Crystal & Space group & Case & expt. & Functional & Remark & Volume [Å³/atom] \\
\hline
CuAu-ordered Ga2SbAs & P-4m2 & - & - & r2SCAN & - & 25.7 \\
W7Mo & P-4m2 & +3% uniaxial strain along [110] & - & EAM (force field) & - & 16.8 \\
Al2As3Ga & P3m1 & - & - & GFN1-xTB (tight binding) & - & 22.4 \\
C3HfNZr3 & R3m & - & - & PBEsol & - & 12.4 \\
wurtzite cadmium selenide & - & -2% uniaxial strain parallel to [0001] & unstrained CdSe (P63mc): volume = 28.05 Å³/atom (diffraction) & rev-vdW-DF2 & - & 29.6 \\
silicon carbide (SiC) & P-6m2 & - & SiC (R3m): volume = 10.36 Å³/atom (diffraction) & PBEsol & - & 10.9 \\
ScNb2 & P63/mmc & - & - & PBEsol & - & 18.7 \\
orthorhombic Ag3Sn & - & (001) in-plane biaxial strain of +1.2% & unstrained Ag3Sn (Pmmn): volume = 18.49 Å³/atom (diffraction) & PBEsol & - & 18.3 \\
GeSi & P-6m2 & (10-10) in-plane biaxial strain of -1% & - & GFN1-xTB (tight binding) & - & 22.9 \\
PdPtSi2Ti2 & Pmn2_1 & - & - & PET-OMAD-S (machine-learned potential) & - & 14.5 \\
O5TaV & I4mm & - & O5TaV (Pnma): volume = 16.19 Å³/atom (diffraction) & PBEsol+U & - & 17.0 \\
1T-ZrSe2 & P-3m1 & - & - & optB88-vdW & - & 25.8 \\
Ge2Lu & Cmmm & - & - & SevenNet-l3i5 (machine-learned potential) & doubtful: it relaxed to a cell whose proportions differ from the given one's by over 8% & 20.3 \\
Ir5Pt3Si8 & Cm & - & - & PBE & - & 14.8 \\
rock-salt titanium nitride & - & - & volume = 9.49 Å³/atom (diffraction) & r2SCAN & - & 9.5 \\
GePdPtSi & Pmn2_1 & -1% uniaxial strain parallel to [001] & - & PBEsol & - & 15.3 \\
Al4B3P7 & Cm & - & - & LDA & - & 16.1 \\
Al2GaIn3N6 & P3m1 & (10-10) in-plane biaxial strain of +1% & - & PBEsol & - & 13.2 \\
thallium hexafluorosilicate (Tl2SiF6) & Fm-3m & (111) in-plane biaxial strain of -3% & - & PBEsol & - & 16.2 \\
cadmium ferrite (CdFe2O4) & I4_1/amd & (001) in-plane biaxial strain of -1% & - & MACE-MPA-0 (machine-learned potential) & - & 12.3 \\
GeSSeSn & Pmc2_1 & (001) in-plane biaxial strain of -2% & - & rev-vdW-DF2 & - & 23.4 \\
CoHfNiSi2 & F222 & F222 ordering & - & PBE & - & 13.6 \\
CoGe2Pd & Pmm2 & - & - & MACE-MPA-0 (machine-learned potential) & - & 14.4 \\
AlMn3 & Fm-3m & - & - & PBE & not the ground state & 11.6 \\
Al3N7Sc4 & R-3m & ordered R-3m structure with 43% unlike-atom pairs & - & PBEsol & - & 10.0 \\
ScGaAl2S6 & R3 & - & - & r2SCAN & - & 18.4 \\
C2SiZr & P3m1 & - & - & PBEsol & - & 13.2 \\
AlGaP2 & P3m1 & - & - & SevenNet-0 (machine-learned potential) & - & 20.9 \\
CoIrSi2 & P2_1 & +1.2% uniaxial strain parallel to [001] & - & MACE-MPA-0 (machine-learned potential) & - & 12.2 \\
Li8O6Pt & R-3 & - & - & PET-OMat-S (machine-learned potential) & - & 8.7 \\
AlVO4 & I-4m2 & -0.5% biaxial strain in the (100) plane & - & PBE & - & 10.4 \\
In2STe & Ima2 & (001) in-plane biaxial strain of -1.2% & - & PET-MAD-S 1.6 (machine-learned potential) & - & 29.6 \\